We ran MS2 on V3Sb (space group Pm-3n) (on the lattice of Ta3Sb) (remark: doubtful) and found that its D(E) averaged from about 0.2 eV below to about 0.2 eV above EF is 0.584 states/eV per atom.
In the lab, SrSi2 (I41/amd) shows a volume of 22.63 Å³/atom (diffraction). When β-SrSi2 (space group I41/amd, tetragonal) is calculated with DFT-PBE, the average volume per atom is 23.0 Å³/atom.
Experimentally, InN (P63mc) has a volume of 15.39 Å³/atom (diffraction). When wurtzite InN is calculated with DFT-PBE, the average volume per atom is 16.1 Å³/atom.
We ran GW (G₀W₀@PBE) on AlNbO4 (aluminum niobium oxide) (space group P-4m2, tetragonal) and found that its computed minimum vertical band gap is 3.473 eV.
When C14 HfFe2 (space group P63/mmc, hexagonal) (at 5 GPa) is calculated with DFT-PBE, the ΔV/V is -2.929 %.
When unstrained ZrC (NaCl type, Fm-3m) is measured, the Debye temperature is 649 K (calorimetric). When ZrC (zirconium carbide) (space group Fm-3m, cubic) (on the lattice of TaC) is calculated with DFT-PBE, the transverse elastic wave velocity in the polycrystal is 5.417 km/s and the elastic Debye temperature θD is 801.3 K.
We ran SevenNet-l3i5 (machine-learned potential) on V2Ag4GaSi (vanadium silver gallium silicide) (space group R-3m, rhombohedral) and found that its formation energy from the elements is 0.25 eV/atom.
When InB5N6 (space group P-62m) (at 2 GPa) is calculated with SCAN, the computed bandgap energy is 2.38 eV.
Experimentally, MgSiP2 (I-42d) has a volume of 20.65 Å³/atom (diffraction). When chalcopyrite MgSiP2 is calculated with PBE+D3, the average volume per atom is 20.8 Å³/atom.
When SnGeSb4Te8 (space group Cm, monoclinic) (-1% biaxial strain in the (100) plane) is calculated with PBE+D3(BJ), the unit-cell parameter a is 27.71 Å, the b-axis lattice constant is 4.241 Å, the unit-cell edge length c is 7.353 Å, the ρ_calc is 6.555 g cm⁻³, the nearest-neighbor distance averaged over all atoms is 2.972 Å and the minimum distance from Sn to its nearest neighbors is 2.966 Å.
When In2Al3Sb2As3 (space group R3m) is calculated with DFT-PBEsol, the average volume per atom is 27.3 Å³/atom.
We ran DFT-PBEsol on YMoSi (yttrium molybdenum silicide) (space group P4/nmm, tetragonal) and found that its ρ_calc is 6.250 g cm⁻³, its nearest-neighbor distance averaged over all atoms is 2.705 Å, its unit-cell parameter a is 3.858 Å, its unit-cell edge length c is 7.602 Å and its avg. NN distance at the Mo site (4 neighbors) is 2.616 Å.
When ZrTi2N3 (zirconium titanium nitride) (space group P-3m1, trigonal) (+1.5% uniaxial strain along [0001]) is calculated with DFT-PBE, the unit-cell parameter a is 3.078 Å, the unit-cell edge length c is 7.679 Å, the ρ_calc is 6.035 g cm⁻³, the nearest-neighbor distance averaged over all atoms is 2.170 Å, the minimum distance from N to its nearest neighbors is 2.149 Å and the distance from N to its farthest first-shell neighbor is 2.268 Å.
We ran PBE+D3(BJ) on GaS (gallium sulfide) (space group P-6m2, hexagonal) (-1.5% biaxial strain in the (0001) plane) and found that its energy difference ΔE with respect to the unstrained lattice is 4.543 meV/atom and its average in-plane stress (tensile positive) is -2.157 GPa.
When Ta2Nb4AsP5 (space group Cm, monoclinic) (+1% uniaxial strain along [001]) is calculated with DFT-PBE, the computed bandgap energy is 0.00 eV.
When WS3 (tungsten sulfide) (space group Pm-3m, cubic) is calculated with DFT-r2SCAN (remark: doubtful: it includes the strain energy of another functional's geometry), the ΔE (vs. P6/mmm phase) is 47.66 meV/atom.
When Cs4Br3Cl (space group Im-3m, cubic) is calculated with DFT (LDA), the direction-averaged optical dielectric constant is 3.166, the directionally averaged long-wavelength refractive index is 1.779 and the birefringence (ne − no) is 0.000.
We ran HSE06@PBE on Sr2PtTeO6 (space group C2/m, monoclinic) and found that its computed minimum vertical band gap is 4.034 eV.
When WCr3N4 (space group P-6m2) is calculated with SevenNet-0 (machine-learned potential), the average volume per atom is 9.0 Å³/atom.
We ran DFT-PBEsol on double perovskite Ba2ScNbO6 (space group Fm-3m, cubic) (remark: doubtful) and found that its hole eff. mass (directional harmonic avg.) is 1.381 m_e.
We ran DFT (LDA) on SnMoS4 (space group P-6m2) (+1.5% biaxial strain in the (0001) plane, other dimensions held) and found that its lowest ω_opt(Γ) (< 0 if imaginary) is -30.21 1/cm.
When ScAlN2 (scandium aluminum nitride) (space group P4/mmm, tetragonal) is calculated with DFT-PBE, the computed minimum vertical band gap is 0.754 eV.
We ran MACE-MPA-0 (machine-learned potential) on NbSiC2 (space group R3m, rhombohedral) (remark: without LO-TO splitting) and found that its ω_max(Γ) is 607 1/cm.
When NbV (space group Pm-3m) is calculated with MACE-MPA-0 (machine-learned potential), the elastic constant C11 is 229.6 GPa, the elastic constant C12 is 110.6 GPa and the elastic constant C44 is -8.57 GPa.